Q: What does GGA-PBE give for cubic gallium mononitride?
A: The atomic volume is 11.8 A^3/atom.
When GaN (P63mc) is measured, the volume is 11.52 Å³/atom (diffraction).

Task: estimate the r2SCAN+D3(BJ) result for a (100)-oriented surface of Li2Mg (space group Cmcm) (4.9 Å film).
Answer: surface energy σ 0.57 J/m²

Q: What does GGA-PBEsol give for a (010)-oriented surface of TiMoCo (space group Ima2) (8.8 Å film)?
A: The workfunction is 3.76 eV.

Task: estimate the r²SCAN result for a neutral missing Si atom (site 12 of 15) in ordered Ge0.0625Si0.9375 (space group Cm) (48-atom cell, Si-rich) (remark: doubtful).
Answer: formation energy 3.03 eV

Task: estimate the HSE result for a (010)-oriented surface of ordered Sn0.5Ge0.5Te (space group Cm) (6.4 Å film).
Answer: electron affinity (EA) 4.09 eV

Task: estimate the GGA-PBEsol result for Hf4CN3 (space group C2/m).
Answer: near-Fermi-level density of states (DOS, window half-width ≈ 0.4 eV) 0.253 states/eV per atom

Task: estimate the r²SCAN result for C on the N site (next to 3 Hf and 3 Ti) in Hf2Ti3NbN6 (space group C2/m) (16.7% C).
Answer: a-axis lattice constant 16.13 Å, lattice parameter b 3.105 Å, unit-cell parameter c 5.377 Å, mean dopant-site bond length (CN = 6) 2.195 Å and change in cell volume per atom 1.080 %

Q: What does PET-OMat-S (machine-learned potential) give for ordered KI0.25Br0.5Cl0.25 (space group I4/mmm) (remark: doubtful: the cell and its end members may not have kept one structure)?
A: The ΔH_mix relative to K4Br3Cl (Im-3m) and K4I3Cl (Im-3m) is 9.888 meV per atom.

Task: estimate the r²SCAN result for a (100)-oriented surface of BaMgSi (space group P4/nmm) (4.6 Å film).
Answer: electron affinity (EA) 1.42 eV

Q: What does GGA-PBE give for a (110)-oriented surface of chalcopyrite copper indium disulfide (5.9 Å film)?
A: The ⟨dNN⟩ is 2.310 Å, the film thickness t from the outermost nuclear positions is 4.300 Å and the minimum interatomic distance is 2.232 Å.

Q: What does HSE give for In2AlAs2Sb (space group P3m1)?
A: The calculated Eg is 0.69 eV.

Task: estimate the r²SCAN result for ordered Hf0.5Zr0.5SiSe0.5S0.5 (space group Imm2).
Answer: ΔH_mix relative to Zr2Si2SeS (P4mm) and Hf2Si2SeS (P4mm) 0.322 meV per atom